DFT results

compound	space group	method	computed bandgap [eV]	measured
orthorhombic Ag3Co3Ru2	Pmm2	HSE06	0.0	-
Y2SiO5	Pnma	mBJ	6.1	Y2SiO5 (C2/c): optical gap 6.69 eV (8 K)